PW91 run on TiTaCSi (R3m), at 6 GPa finished: cell volume per atom = 13.3 Å^3/atom
PET-OMat-S (machine-learned potential) run on Hf2Au (I4/mmm) finished: cell volume per atom = 20.6 Å^3/atom [lab value: volume 20.19 Å³/atom (diffraction)]
PET-MAD-S 1.6 (machine-learned potential) run on SnSi4C5 (P3m1), -3% uniaxial strain along [1-100] finished: cell volume per atom = 11.3 Å^3/atom
PBE+D3(BJ) run on WSTe (R3m), at 4 GPa finished: cell volume per atom = 19.4 Å^3/atom
PBEsol run on RuCoNiSi6 (I4mm) finished: cell volume per atom = 13.4 Å^3/atom
PET-OMAD-S (machine-learned potential) run on WSiC2 (Cm), +1% uniaxial strain along [100] finished: cell volume per atom = 11.6 Å^3/atom
Tersoff (force field) run on SiGe (Cm), at 1.5 GPa finished: cell volume per atom = 20.9 Å^3/atom
PET-MAD-S 1.6 (machine-learned potential) run on YHf2Zr (P-6m2) finished: cell volume per atom = 24.6 Å^3/atom